Simulation summary

[optPBE-vdW] WSnO₅ [C2], +2% uniaxial strain along [010]: calculated smallest direct gap = 2.515 eV
[DFT (PBEsol)] InLaGeN₂O₂ [P3m1], on the lattice of LaYGeN2O2: calculated smallest direct gap = 1.115 eV
[B3LYP] RbTe [Pbam]: calculated smallest direct gap = 2.137 eV
[r2SCAN+rVV10] C₂₀H₁₀N₄O₂ [P1̄], at 3 GPa: calculated smallest direct gap = 1.206 eV
[HSE06 hybrid DFT] ordered Ga₀.₂₅In₀.₇₅N [C2/m]: calculated smallest direct gap = 1.337 eV
[HISS] ordered AgZnAl₀.₅Ga₀.₅Se₃ [P1], -3% uniaxial strain along [010]: calculated smallest direct gap = 1.790 eV, reciprocal of the direction-averaged inverse hole effective mass = 0.781 m0
[HSE06+D3(BJ)] C₆H₂₂N₂O₆P₂ [P2₁/c]: calculated smallest direct gap = 8.258 eV
[B3LYP] Be₃Cd₃SSe₅ [Cm]: calculated smallest direct gap = 2.844 eV
[SCAN] CuGa3As2Se2 [P-4m2] (remark: doubtful: the gap is so narrow that the bands may be crossed or inverted): calculated smallest direct gap = 0.134 eV
[N12] C₂N₂S₄ [P2₁/c]: calculated smallest direct gap = 2.780 eV
[r2SCAN meta-GGA] ordered Ga₀.₂Al₀.₈As₀.₄Sb₀.₆ [I4̄m2]: calculated smallest direct gap = 1.202 eV
[r2SCAN meta-GGA] AlHg₂LiSe₄ [I4̄2m]: calculated smallest direct gap = 1.129 eV
[r2SCANh] ordered K₂Na₀.₅Li₀.₅BP₂ [Cm], at 1 GPa: calculated smallest direct gap = 2.808 eV, median energy of optical transitions = 5.318 eV
[DFT-LDA] ordered W₀.₅Mo₀.₅Se₂ [Cmm2]: calculated smallest direct gap = 1.332 eV; vs expt.: W0.5Mo0.5Se2 (alloy, P63/mmc): smallest direct gap 1.6 eV (80 K, reflectance)
[HSE06 hybrid DFT] Li2SrNb2O7 [I4/mmm], -1% biaxial strain in the (001) plane: calculated smallest direct gap = 3.525 eV, energy difference ΔE with respect to the unstrained lattice = 2.719 meV atom⁻¹, mean in-plane stress σ_∥ (positive = tensile) = -3.599 GPa
[HSE06+D3(BJ)] C5H10F6N2O4Se2 [P21/c]: calculated smallest direct gap = 5.492 eV
[HSE06 hybrid DFT] Nb3VO10 [P1], +1.6% biaxial strain in the (001) plane, other dimensions held: calculated smallest direct gap = 3.504 eV
[SCAN+rVV10] Zn2Sc2S2Se3 [P-3m1]: calculated smallest direct gap = 0.982 eV
[r2SCAN+D3(BJ)] Na6H4ClF [C2/m]: calculated smallest direct gap = 4.560 eV
[rMS-RPBEl] ordered Ba₁.₅Sr₀.₅GeO₃ [P3̄m1], +2% biaxial strain in the (10-10) plane: calculated smallest direct gap = 2.453 eV
[r2SCAN+D3(BJ)] demicheleite-(I) (BiSI): calculated smallest direct gap = 2.128 eV; vs expt.: smallest direct gap 1.63 eV (room-temperature photoluminescence peak)
[r2SCAN+D3(BJ)] PtSnZrS₆ [P3m1]: calculated smallest direct gap = 1.498 eV
[HSEsol] Ag₂GeO₃ [Imm2]: calculated smallest direct gap = 1.355 eV
[r2SCANh] ordered MgZr₀.₅Ti₀.₅N₂ [P2/m]: calculated smallest direct gap = 1.527 eV